Computed values

At the SevenNet-l3i5 (machine-learned potential) level, monoclinic Sn2GeSiO8 (#6) shows a volume of 10.7 A^3/atom. According to GGA-PBEsol, monoclinic ZnVAs (#5) has a volume of 14.1 A^3/atom. According to LDA, tetragonal CoBiS3 (#99) (+2% uniaxial strain parallel to [001]) has a volume of 18.9 A^3/atom. According to r²SCAN, thortveitite (Sc2Si2O7) has a volume of 11.5 A^3/atom. Experiment gives Sc2Si2O7 (C2/m) a volume of 11.47 Å³/atom (diffraction). According to PBE+rVV10L, Cd2WMoO8 (P2) (-2.4% uniaxial strain along [001]) has a volume of 12.7 A^3/atom. At the PBE+D3(BJ) level, rhombohedral CdCl2 (#166) (+0.75% uniaxial strain parallel to [1-100]) shows a volume of 25.1 A^3/atom. When unstrained CdCl2 (R-3m) is measured, the volume is 24.94 Å³/atom (diffraction). According to GGA-PBE, In2GaN3 (Cmc21) has a volume of 14.5 A^3/atom. According to r2SCAN+D3(BJ), trigonal AlGa2P2N (#156) (under biaxial strain of -1% in the (11-20) plane) has a volume of 16.9 A^3/atom. At the SevenNet-l3i5 (machine-learned potential) level, hexagonal CdTe (#194) shows a volume of 29.1 A^3/atom. When CdTe (F-43m) is measured, the volume is 34.01 Å³/atom (diffraction). At the r2SCAN+rVV10 level, 2H-WSe2 (under biaxial strain of +2% in the (0001) plane) shows a volume of 21.3 A^3/atom. Measurements on unstrained WSe2 (P63/mmc) find a volume of 20.15 Å³/atom (diffraction). At the GGA-PBEsol level, polar orthorhombic HfO2 (#29) shows a volume of 11.0 A^3/atom. Experimentally, HfO2 (P21/c) has a volume of 11.53 Å³/atom (diffraction). At the GGA-PBE level, cubic AlRuNbTi (#216) (at 10 GPa) shows a volume of 15.1 A^3/atom. According to PET-OMAD-S+D3(BJ) (machine-learned potential), trigonal Al2Ga3InN6 (#156) (under biaxial strain of -2.25% in the (0001) plane) has a volume of 11.1 A^3/atom. At the MACE-MPA-0 (machine-learned potential) level, rhombohedral GaIn3P4 (#160) (+3% uniaxial strain parallel to [0001]) shows a volume of 25.7 A^3/atom. At the MACE-MPA-0+D3(BJ) (machine-learned potential) level, tetragonal GeO2 (#141) shows a volume of 10.6 A^3/atom. As measured, GeO2 (P42/mnm) has a volume of 9.26 Å³/atom (diffraction). At the MACE-MPA-0 (machine-learned potential) level, HfZr2Nb2N5 (R3m) shows a volume of 11.6 A^3/atom. According to GFN1-xTB (tight binding), GeSi2N4 (Pm) has a volume of 11.8 A^3/atom. At the MACE-MPA-0 (machine-learned potential) level, hexagonal CoCuMn2Ge2 (#187) (+0.8% uniaxial strain parallel to [1-100]) shows a volume of 13.2 A^3/atom. According to r2SCAN+rVV10, trigonal Ge2Au2Te5 (#164) has a volume of 25.2 A^3/atom. At the GGA-PBEsol level, orthorhombic NbTiGe4 (#22) (at 10 GPa) shows a volume of 14.7 A^3/atom. According to GGA-PBEsol, HgMgSe2 (P3m1) has a volume of 27.6 A^3/atom. According to GGA-PBEsol, rhombohedral BAlNP (#160) (under biaxial strain of +2% in the (0001) plane) has a volume of 11.8 A^3/atom. According to MACE-MPA-0 (machine-learned potential), trigonal CV2 (#164) (under biaxial strain of +2.25% in the (0001) plane) has a volume of 11.2 A^3/atom. In experiments on unstrained CV2 (Pbcn), the volume is 10.99 Å³/atom (diffraction). According to GGA-PBEsol, triclinic LaBN2 (#2) (under biaxial strain of -1.5% in the (010) plane) has a volume of 12.2 A^3/atom. In experiments on unstrained LaBN2 (P-1), the volume is 12.64 Å³/atom (diffraction). At the PET-OMAD-S (machine-learned potential) level, rhombohedral BiPbCu2Ca4 (#166) shows a volume of 25.3 A^3/atom. According to GGA-PBEsol, tetragonal NiCoFe2 (#99) (+0.75% uniaxial strain parallel to [100]) has a volume of 10.8 A^3/atom. At the MACE-MPA-0 (machine-learned potential) level, Fe4P (Pm-3m) shows a volume of 13.7 A^3/atom. At the PET-OMAD-S+D3(BJ) (machine-learned potential) level, trigonal ZrHf4S2Se8 (#164) shows a volume of 22.0 A^3/atom. According to PET-OMat-S (machine-learned potential), CsRbCd2F6 (Fm-3m) (+2% uniaxial strain along [111]) has a volume of 18.7 A^3/atom. At the MACE-MPA-0 (machine-learned potential) level, Ru2CoNiSi8 (R3m) (at 12 GPa) shows a volume of 13.3 A^3/atom. According to PET-OMat-S+D3(BJ) (machine-learned potential), hexagonal WS2 (#194) (under biaxial strain of +2.4% in the (0001) plane) has a volume of 18.3 A^3/atom. Experimentally, unstrained WS2 (P63/mmc) has a volume of 17.68 Å³/atom (diffraction). According to GGA-PBEsol, La3Sc (Imm2) (+2.4% uniaxial strain along [010]) has a volume of 31.9 A^3/atom.